MACE-MPA-0 (machine-learned potential) run on SrYZn in P4/nmm, No. 129 finished: min. optical phonon freq. at Γ (imag. as negative) = 65.81 cm^-1
LMBJ run on CaSnSSe in Pmm2, No. 25 finished: electron band mass = 0.22 m₀
WC run on Mg4Te3Se in P63mc, No. 186 (remark: doubtful: it includes the strain energy of another functional's geometry) finished: mixing enthalpy with respect to P63mc MgTe and P63mc MgSe = 7.005 meV atom⁻¹
SevenNet-l3i5+D3(BJ) (machine-learned potential) run on SrVF6 in R-3m, No. 166, +1% biaxial strain in the (11-20) plane finished: elastic strain energy = 0.514 meV atom⁻¹, average in-plane normal stress (+ tensile, − compressive) = 0.609 GPa
SevenNet-0 (machine-learned potential) run on CaCuTeF in P4/nmm, No. 129 (remark: without LO-TO splitting) finished: maximum zone-center phonon frequency (no LO-TO splitting) = 261 cm^-1
r²SCAN+D3(BJ) run on InSbSe3 in Cmc21, No. 36, +1.5% uniaxial strain along [100] finished: elastic strain energy = 1.313 meV atom⁻¹, uniaxial stress (tension positive) = 1.042 GPa
r²SCAN+rVV10 run on TaNiCu2 in P4mm, No. 99 finished: ΔHf = 0.01 eV atom⁻¹
r2SCAN meta-GGA run on Ga2NSb in Pmc21, No. 26, at 6 GPa (remark: without LO-TO splitting) finished: maximum zone-center phonon frequency (no LO-TO splitting) = 606 cm^-1
r²SCAN+D3(BJ)-ATM run on CuNbO3 in C2/m, No. 12, +3% biaxial strain in the (100) plane finished: min. optical phonon freq. at Γ (imag. as negative) = 39.73 cm^-1
DFT-LDA run on Pb5SeTe4 in C2/m, No. 12, +2% biaxial strain in the (010) plane finished: average volume per atom = 32.6 Å3/atom
AM05 run on Fe6ZnGe in P4/mmm, No. 123 finished: net magnetization = 1.76 Bohr magnetons per atom
DFT (PBEsol) run on Li2O in Pnma, +1.6% uniaxial strain along [100] finished: elastic strain energy = 0.883 meV atom⁻¹, uniaxial stress (tension positive) = 2.695 GPa
PET-MAD-S 1.6 (machine-learned potential) run on In2AlAs2Sb in I-4m2, No. 119 finished: ΔHf = -0.36 eV atom⁻¹
HSE06 hybrid DFT run on AlY4Ga3 in P4/mmm, No. 123 finished: computed band gap = 0.00 eV
r²SCAN-L run on Ta2N in P63/mmc, No. 194, on the lattice of Mo2N finished: DOS within ~0.2 eV of EF = 0.441 states/eV per atom
DFT (PBEsol) run on Mg3Y2La in P4/mmm, No. 123, on the lattice of Mg3Y2Sc finished: min. optical phonon freq. at Γ (imag. as negative) = 85.13 cm^-1
r²SCAN+D3(BJ) run on MoWSe4 in P-6m2 finished: average volume per atom = 20.5 Å3/atom
HSE06 hybrid DFT run on AgCuZnSiSe4 in I-4 (remark: without LO-TO splitting) finished: maximum zone-center phonon frequency (no LO-TO splitting) = 415 cm^-1
r²SCAN-L run on CsScO2 in P4/nmm, No. 129 finished: harmonic average of the effective mass of holes over crystal directions = 2.849 m₀
DFT-LDA run on Zr3SeTe5 in P3m1, No. 156, -0.8% biaxial strain in the (0001) plane finished: DOS within ~0.2 eV of EF = 0.302 states/eV per atom
PET-OMat-S+D3(BJ) (machine-learned potential) run on chalcopyrite ZnSnP2 in I-42d, No. 122 finished: direction-averaged lattice contribution to the thermal conductivity at 300 K = 39.35 W/(m K), lattice thermal conductivity κ⊥ (normal to c) at 300 K = 39.27 W/(m K), lattice thermal conductivity κL along c at 300 K = 39.51 W/(m K), isotopically pure lattice thermal conductivity κ_pure at 300 K, averaged over x, y and z = 45.54 W/(m K) [experiment: thermal conductivity = 4.2 W/(m K) (polycrystal, 300 K, flash thermal diffusivity)]
PBEsol on HSE06 bands + spin-orbit coupling run on SnS in P3m1 finished: one-third of the trace of the electron mobility tensor at 300 K = 102.5 cm²/(V s), μe in the basal plane at 300 K = 114.3 cm²/(V s), μn (∥ c, T = 300 K) = 78.93 cm²/(V s), average electron mobility in the strained plane at 300 K = 114.3 cm²/(V s), μn (300 K, normal to strain plane) = 78.93 cm²/(V s), μp at 300 K (isotropic average) = 58.31 cm²/(V s) [experiment: SnS (Pnma): electron mobility = 92 cm²/(V s) (single crystal, 1.7e+18 carriers per cm³, 298 K, n-type, S-deficient SnS1-x (Sn:S about 1:0.96)), hole mobility = 90 cm²/(V s) (single crystal, 1e+18 carriers per cm³, 300 K, p-type); SnS (orthorhombic, Pnma): electron mobility = 13 cm²/(V s)]
MS-PBEl run on Mn2CoGa in F-43m, No. 216, +1.6% biaxial strain in the (111) plane finished: average volume per atom = 13.1 Å3/atom
r2SCAN meta-GGA run on HfTa2C2 in Immm, No. 71 finished: DOS within ~0.2 eV of EF = 0.285 states/eV per atom